Calculated properties

According to PBEsol+DMFT, a neutral vacant O site (VO) (next to 1 Al) in Sr4MoAlO8 [Cmmm, no. 65] (simulation box of 28 atoms) has a largest screened d-shell local moment in the paramagnetic phase of 1.752 μ_B and a largest equal-time local magnetic moment of any d shell of 2.126 μ_B.
In experiments on undoped Sc2S3 (Fddd), the band gap is 2.53 eV (powder, diffuse reflection spectroscopy). According to B1WC, Ga substituting for Sc (site 2 of 2) in Sc2S3 [Fddd] (1 in 16) has a theoretical widest gap in the density of states around EF of 1.801 eV and a theoretical energy separation between the highest filled and lowest empty states of 1.801 eV.
At the HSE06 level, Ba7ZrCa4Au4 [Cm] (middle pair) (remark: doubtful: it includes the strain energy of another functional's geometry) shows a pair interaction energy E_int (negative values indicate attraction) of 0.046 eV.
According to r2SCAN, the neutral O interstitial (O(i)) in Co7NiB8 [Pm, no. 6] (simulation box of 32 atoms) has a maximum host-atom displacement of 0.360 angstrom.
At the WC level, the (11-20) surface of CuCrS2 [R3m] (5.2 Å film) shows a work function φ of 5.0 eV.
At the LAK level, a neutral vacant Ge site (VGe) (next to 2 Si and 2 Sn) in Sn5Ge3Si4 [P1, no. 1] (vs. pure elements, 24 atoms/cell) (remark: doubtful) shows a formation energy of 1.3 eV.
At the HISS level, a HfTi2Se(010) slab [Cmcm, no. 63] (slab thickness = 14.6 Å) shows a theoretical electronic band gap of 0.0 eV.
According to PBEsol, Pb substituting for Ag in Rb2AgBr3 [Pnma] (1 in 8) (remark: doubtful) has a total spin moment per cell of 0.251 μ_B and a largest single-site spin moment (m_max) of 0.095 μ_B.
At the optB88-vdW level, CoPd3Zn4 [P4/mmm, no. 123] shows a density of states within about 0.4 eV of the Fermi energy of 0.441 states/eV per atom.
According to PBEsol, Hf2V2C3N [C2/m, no. 12] has a density of states within about 0.4 eV of the Fermi energy of 0.394 states/eV per atom.
At the r2SCAN+rVV10 level, a neutral vacant Mg site (VMg) in Mg2CrCo3S8 [R-3m, no. 166] (simulation box of 28 atoms) (remark: not the ground state) shows a total spin moment per cell of 4 μ_B and a largest single-site spin moment (m_max) of 2.804 μ_B.
According to DD-r2SCANH, Ca substituting for Sr in LiSrBi [Pnma] (1 in 8) has a theoretical widest gap in the density of states around EF of 1.349 eV and a theoretical energy separation between the highest filled and lowest empty states of 1.349 eV.
At the r2SCAN level, the (010) surface of Ca2PtAu [Amm2] (7.8 Å film) shows a density of states within about 0.2 eV of the Fermi energy of 0.360 states/eV per atom.
According to PET-OMat-S (machine-learned potential), Mn at the Cu position (MnCu) in Pt4Cu2Al9 [P-1, no. 2] (on 1 of 4 sublattice sites) has a ΔE_sub of 0.0 eV.
At the r2SCAN level, FeRuP2 [C2, no. 5] shows a V/N of 13 Å³/atom.
At the r2SCAN+rVV10 level, V3Ru2 [P4/mmm] shows an E_f of -0.3 eV atom⁻¹.
At the PBEsol level, neutral Bi on the Fe site (BiFe) in FeBiO4 [I4_1md, no. 109] (simulation box of 36 atoms) shows a density of states within about 0.4 eV of the Fermi energy of 0.265 states/eV per atom, an electron spin polarization in an energy window around EF of -24.48 %, a total spin moment per cell of 14.11 μ_B and a largest single-site spin moment (m_max) of 2.576 μ_B.
At the r2SCAN level, a MgY2(110) slab [P4/mmm, no. 123] (slab thickness = 7.8 Å) shows a γ_surf of 1.0 J/m2.
At the HSE06 level, a NbRu3(100) slab [I4/mmm, no. 139] (slab thickness = 5.8 Å) shows a density of states within about 0.2 eV of the Fermi energy of 0.912 states/eV per atom.
At the HSE06+D3(BJ) level, BaRh2F12 [P-1, no. 2] shows a theoretical electronic band gap of 2.0 eV.
According to r2SCAN+SOC, a Sc3Ru2Ir(10-10) slab [P-3m1, no. 164] (slab thickness = 3.9 Å) has a density of states within about 0.2 eV of the Fermi energy of 0.696 states/eV per atom.
According to MVS, Ti8C5 [R-3m, no. 166] has a density of states within about 0.4 eV of the Fermi energy of 0.446 states/eV per atom.
At the HSE06 level, neutral Pt on the Hf site (PtHf) (site 1 of 2) in a sheet of Hf3PtS8 (simulation box of 36 atoms) shows a thickness excluding van der Waals radii of 2.950 angstrom, an average displacement of first-nearest-neighbor atoms away from the defect site of -0.140 angstrom and a maximum host-atom displacement of 0.241 angstrom.
According to optB88-vdW, a Hf2PtGa2(001) slab [C2/m, no. 12] (slab thickness = 8.6 Å) (remark: doubtful: it includes the strain energy of another functional's geometry) has a γ_surf of 1.8 J/m2.